First-principles data

μ-phase Fe6Ta7 / r2SCAN / G-modulus 96.2 GPa / Young's modulus E 249 GPa / Poisson's ratio ν 0.29 / density 13.8 g/cc / hydrostatic bulk modulus 201 GPa / Ranganathan–Ostoja-Starzewski anisotropy index 0.25 [measured: Young's modulus = 257 GPa (nanoindentation)]